DFT results

- CdI2-type hafnium(IV) sulfide: DFT-LDA atomic volume 20.6 Å³ per atom
- Mn2Na14O9 [P-3]: PBE+U atomic volume 14.8 Å³ per atom [experiment: volume 14.41 Å³/atom (diffraction)]
- elemental silicon-I: GFN1-xTB (tight binding) (remark: without LO-TO splitting) highest phonon wavenumber at q = 0 (without LO–TO splitting) 440 cm⁻¹ [experiment: highest zone-centre phonon 520 cm⁻¹ (diamond cubic, single crystal, micro-Raman)]
- wurtzite SiGe [P63mc], +0.8% biaxial strain in the (10-10) plane: GGA-PBE lowest optical phonon frequency at Γ (imaginary shown as negative) 73.73 cm⁻¹
- Pt3CaSrO8 [R3m], -2.4% strain applied along the [11-20] axis: GGA-PBE unit-cell edge length a 6.354 Å, unit cell dimension c 15.91 Å, D_calc 7.658 g/cc, mean nearest-neighbour (NN) spacing 2.089 Å, shortest Sr nearest-neighbour distance 2.384 Å, longest center-to-vertex distance in the Sr coordination polyhedron 2.542 Å
- YFO [Pm-3m]: GGA-PBE mean density of states in a window of roughly ±0.2 eV centred on EF 0.486 states/eV per atom, spin polarization around the Fermi energy -66.57 %, largest local magnetic moment (spin contribution) 2.244 μ_B, shear modulus (VRH average) 70.68 GPa, isotropic Young's modulus in the Voigt–Reuss–Hill (VRH) scheme 187.7 GPa, elastic modulus C11 295.0 GPa
- Hf2SnN4 [Imma]: GGA-PBE formation enthalpy -0.94 eV atom⁻¹
- Mg3SSe2 [P3m1]: SevenNet-0 (machine-learned potential) formation enthalpy -1.30 eV atom⁻¹